DFT results

Formula & Space group & System & Theory & V/N [Å³ per atom] & experiment \\
\hline
VTaHfSi$_{6}$ & P2, no. 3 & - & r²SCAN & 14.3 & - \\
Cu$_{2}$Ir & Immm, no. 71 & - & HSE06 & 12.8 & - \\
In4SSe3Te2 & R3m & - & r2SCAN+D3(BJ) & 26.7 & - \\
Ag4Zn2Si2Se3S5 & P1 & +1.5% uniaxial strain along [100] & GGA-PBEsol & 21.5 & - \\
Pb4SSeTe2 & P3m1 & - & LDA & 36.1 & - \\
KRb2Sc3Te6 & Cm & - & GGA-PBEsol & 32.5 & - \\
Te2Se & P63mc & +2% uniaxial strain along [1-100] & r2SCAN+D3(BJ) & 30.6 & - \\
HfO2 & P42/nmc & - & LDA & 10.6 & HfO2 (P21/c): volume 11.53 Å³/atom (diffraction) \\
Ca2SnO4 & Pbam & - & vdW-DF3-opt1 & 13.0 & volume 13.02 Å³/atom (diffraction) \\
ZnBaOTe & P6$_{3}$mc, no. 186 & - & MACE-MPA-0+D3(BJ) (machine-learned potential) & 25.4 & - \\
V$_{2}$PbSrO$_{8}$ & P$\bar{3}$, no. 147 & - & PET-OMat-S (machine-learned potential) & 16.9 & - \\
AlIn$_{2}$Sb$_{3}$ & C222$_{1}$, no. 20 & - & GGA-PBEsol & 32.6 & - \\
Cd$_{6}$MgSeTe$_{6}$ & R3m, no. 160 & - & PET-OMat-S+D3(BJ) (machine-learned potential) & 33.4 & - \\
ordered TaW$_{0.5}$Mo$_{0.5}$ & Fm$\bar{3}$m, no. 225 & - & LDA & 16.1 & - \\
M'-TaYO$_{4}$ & P2/c, no. 13 & (010) plane strained biaxially by -1.5% & GGA-PBEsol & 11.9 & unstrained TaYO4 (P2/c): volume 12.25 Å³/atom (diffraction) \\
AlMgLiO$_{3}$ & Imm2, no. 44 & - & PET-OMat-S (machine-learned potential) & 8.6 & - \\
MgCd3SeSTe2 & Pm & - & HSE12 & 30.4 & - \\
SnHf$_{3}$ & Pm$\bar{3}$m, no. 221 & - & GGA-PBEsol & 20.9 & - \\
In2Al3As3P2 & R3m & -0.5% biaxial strain in the (0001) plane & GGA-PBEsol & 23.7 & - \\
Mo$_{4}$HfSc & F$\bar{4}$3m, no. 216 & at a pressure of 10 GPa & TM & 17.0 & - \\
InTi$_{2}$Hf$_{3}$ & Cmmm, no. 65 & at a pressure of 1.5 GPa & r2SCAN+D3(BJ) & 19.8 & - \\
In$_{4}$AuPd & P4/mmm, no. 123 & - & r²SCAN & 22.7 & - \\
B2AsSb & P-4m2 & - & WC & 16.1 & - \\
YAsO$_{3}$ & R3m, no. 160 & - & r²SCAN & 17.4 & - \\